Simulation summary

When ordered Ga0.5Al0.5P [P3m1] (uniaxial strain ε = -2% along [11-20]) is calculated with GGA-PBEsol (remark: without LO-TO splitting), the highest Γ-point phonon frequency is 442 cm-1.

We ran GGA-PBE on B1 In1 P2 [P-4m2] (remark: without LO-TO splitting) and found that its highest Γ-point phonon frequency is 629 cm-1.

We ran MEAM (force field) on Mn1 Ni2 [P-3m1] (remark: without LO-TO splitting) and found that its highest Γ-point phonon frequency is 256 cm-1.

We ran MACE-MPA-0 (machine-learned potential) on Co7 Mo3 Nb3 [R3m] (remark: without LO-TO splitting) and found that its highest Γ-point phonon frequency is 267 cm-1.

When In4P2AsSb [Pm] is calculated with GGA-PBE (remark: without LO-TO splitting), the highest Γ-point phonon frequency is 288 cm-1.

When HfTa2 [Fd-3m] is calculated with GGA-PBEsol (remark: without LO-TO splitting), the highest Γ-point phonon frequency is 238 cm-1.

When Cs2AuInI6 [P4/mmm] is calculated with MACE-MPA-0 (machine-learned potential) (remark: without LO-TO splitting), the highest Γ-point phonon frequency is 139 cm-1.

When Zn3S2Se [P3m1] (at 3 GPa) is calculated with GGA-PBEsol (remark: without LO-TO splitting), the highest Γ-point phonon frequency is 348 cm-1.

When Hf1 O4 Si1 [F-43m] (lattice fixed to that of TiSiO4) is calculated with GGA-PBEsol (remark: without LO-TO splitting), the highest Γ-point phonon frequency is 1251 cm-1. In experiments on unstrained Hf1 O4 Si1 (I41/amd), the highest zone-centre phonon is 1018 cm⁻¹ (Raman spectroscopy).

When C15 ZrMo2 [Fd-3m] (+1.6% biaxial strain in the (001) plane) is calculated with GGA-PBEsol (remark: without LO-TO splitting), the highest Γ-point phonon frequency is 325 cm-1.

When defect chalcopyrite HgGa2S4 [I-4] (+1.5% biaxial strain in the (001) plane, other dimensions held) is calculated with GGA-PBEsol (remark: without LO-TO splitting), the highest Γ-point phonon frequency is 348 cm-1.

We ran LDA on In3Ga [Cmmm] (at 3 GPa) (remark: without LO-TO splitting) and found that its highest Γ-point phonon frequency is 143 cm-1.

We ran MACE-MPA-0 (machine-learned potential) on Cd2Sn2S2TeSe [Pmm2] (remark: without LO-TO splitting) and found that its highest Γ-point phonon frequency is 221 cm-1.

We ran MACE-MPA-0 (machine-learned potential) on Al2 Ga1 In3 Sb6 [P-4m2] ((001) biaxial strain, ε = -1%) (remark: without LO-TO splitting) and found that its highest Γ-point phonon frequency is 287 cm-1.

When As2 B1 In1 [P-4m2] (under biaxial strain of +4.5% in the (001) plane, other dimensions fixed) is calculated with r²SCAN (remark: without LO-TO splitting), the highest Γ-point phonon frequency is 540 cm-1.

We ran MACE-MPA-0 (machine-learned potential) on Co1 Ge2 Pd1 [Pmn21] (remark: without LO-TO splitting) and found that its highest Γ-point phonon frequency is 242 cm-1.

When B1 AgCl ((111) biaxial strain, ε = +0.8%) is calculated with MACE-MPA-0 (machine-learned potential) (remark: without LO-TO splitting), the highest Γ-point phonon frequency is 87 cm-1. Measurements on unstrained AgCl (Fm-3m) find a highest zone-centre phonon of 105 cm⁻¹ (290 K, far-infrared reflection).

When Pd1 Pt1 [P4/mmm] (lattice fixed to that of NiPt) is calculated with GGA-PBEsol (remark: without LO-TO splitting), the highest Γ-point phonon frequency is 302 cm-1.

When a sheet of Nb1 S1 Se1 (+2% in-plane biaxial strain) is calculated with GFN1-xTB (tight binding) (remark: without LO-TO splitting), the highest Γ-point phonon frequency is 308 cm-1.

When ordered Ga0.2Al0.8P [I-4m2] (under biaxial strain of +1% in the (001) plane, other dimensions fixed) is calculated with GGA-PBE (remark: without LO-TO splitting), the highest Γ-point phonon frequency is 456 cm-1.

When ordered Mg0.5Zn0.5Se [R-3m] is calculated with PET-OMat-S+D3(BJ) (machine-learned potential) (remark: without LO-TO splitting), the highest Γ-point phonon frequency is 269 cm-1.

We ran PET-OMat-S+D3(BJ) (machine-learned potential) on ordered Sc0.5In0.5N [R-3m] (under biaxial strain of +1.5% in the (0001) plane, other dimensions fixed) (remark: without LO-TO splitting) and found that its highest Γ-point phonon frequency is 545 cm-1.

When TiPd3 [Pm-3m] (on the lattice of TiRh3) is calculated with GGA-PBE (remark: without LO-TO splitting), the highest Γ-point phonon frequency is 235 cm-1.

We ran r²SCAN on rock-salt ScP [Fm-3m] (remark: without LO-TO splitting) and found that its highest Γ-point phonon frequency is 305 cm-1.